Relaxed structures from a DFT study of interstitial F in HfO2 (Pca21)

They can include metastable forms and reference structures, such as a clean host or a free molecule. Learned potentials proposed many of the starting structures, and made any amorphous part.

A periodic cell (FHf32O64, charge -1), relaxed in r2SCAN with forces of up to 0.13 eV/Å left:
97
Lattice="10.4923 0 0 5.2462 -10.0601 0 5.2462 0 -10.1175" pbc="T T T"
Hf 13.195 -6.245 -10.083
Hf 15.907 -3.858 -10.102
Hf 10.67 -3.846 -10.061
Hf 8.056 -1.16 -10.115
F 11.185 -7.153 -9.191
O 14.545 -9.883 -8.864
O 19.8 -9.834 -8.922
O 17.182 -5.214 -8.85
O 12.037 -5.012 -8.86
O 11.923 -0.185 -8.873
O 6.662 -0.03 -8.891
O 9.314 -4.874 -8.843
O 14.585 -4.865 -8.837
O 16.424 -7.899 -8.3
O 8.59 -7.226 -8.294
O 5.979 -2.815 -8.321
O 11.209 -2.809 -8.281
O 8.567 -2.169 -8.313
O 13.852 -2.144 -8.343
O 13.704 -7.206 -8.237
Hf 18.19 -8.906 -7.603
Hf 15.57 -6.208 -7.584
Hf 7.724 -3.872 -7.59
Hf 13.007 -3.806 -7.566
Hf 10.323 -1.163 -7.59
Hf 5.101 -1.11 -7.617
Hf 12.946 -8.906 -7.448
Hf 10.312 -6.327 -7.438
O 11.008 -8.24 -7.191
O 9.07 -9.909 -6.366
O 14.356 -9.9 -6.316
O 11.741 -5.283 -6.311
O 6.454 -5.234 -6.335
O 9.09 -4.872 -6.327
O 14.352 -4.839 -6.32
O 6.55 -0.379 -6.3
O 11.712 -0.199 -6.343
O 7.197 -7.906 -5.783
O 15.073 -7.194 -5.784
O 12.41 -2.88 -5.754
O 4.542 -2.192 -5.824
O 9.796 -2.2 -5.773
O 7.208 -2.939 -5.741
O 9.774 -7.084 -5.511
O 12.632 -8.037 -5.441
Hf 10.728 -8.856 -5.144
Hf 15.918 -8.897 -5.07
Hf 10.671 -3.898 -5.057
Hf 5.425 -3.849 -5.066
Hf 13.306 -1.184 -5.07
Hf 8.001 -6.194 -5.012
Hf 13.317 -6.198 -5.026
Hf 8.05 -1.214 -5.039
O 9.294 -9.87 -3.85
O 14.536 -9.886 -3.812
O 6.635 -5.211 -3.77
O 11.899 -5.225 -3.78
O 9.261 -4.813 -3.77
O 14.526 -4.828 -3.794
O 6.654 -0.196 -3.793
O 11.899 -0.213 -3.833
O 5.94 -7.897 -3.295
O 11.192 -2.88 -3.257
O 5.939 -2.849 -3.26
O 3.326 -2.17 -3.256
O 11.154 -7.899 -3.181
O 8.521 -7.165 -3.186
O 13.809 -7.154 -3.226
O 8.559 -2.185 -3.221
Hf 7.715 -8.903 -2.59
Hf 12.918 -8.85 -2.567
Hf 10.311 -1.205 -2.566
Hf 5.058 -6.21 -2.534
Hf 10.28 -6.211 -2.501
Hf 7.678 -3.865 -2.5
Hf 12.938 -3.854 -2.517
Hf 5.081 -1.153 -2.548
O 9.076 -9.876 -1.296
O 14.319 -9.895 -1.32
O 11.681 -5.214 -1.255
O 3.82 -4.844 -1.257
O 1.205 -0.23 -1.316
O 6.457 -0.181 -1.278
O 6.409 -5.234 -1.229
O 9.026 -4.856 -1.232
O 7.181 -7.938 -0.854
O 4.421 -7.297 -0.889
O 12.387 -7.886 -0.705
O 9.758 -7.192 -0.659
O 1.925 -2.851 -0.718
O 7.15 -2.834 -0.738
O 4.542 -2.159 -0.71
O 9.791 -2.18 -0.734
Hf 5.392 -8.924 -0.164
Hf 10.658 -8.884 -0.012
Hf 13.306 -6.207 0.001
Hf 8.041 -1.169 -0.031
